DFT results

compound  space group  experiment  method  result
rocksalt HfN  Fm$\bar{3}$m  volume 11.53 Å³/atom (diffraction)  r2SCAN+rVV10  atomic volume 12 A^3/atom
NH4NaI2  F-43m  -  r2SCAN+rVV10  D$_{calc}$ 3.37 g/cm^3; decomposition energy (negative if stable) 59 meV per atom; cohesive energy 2.96 eV/atom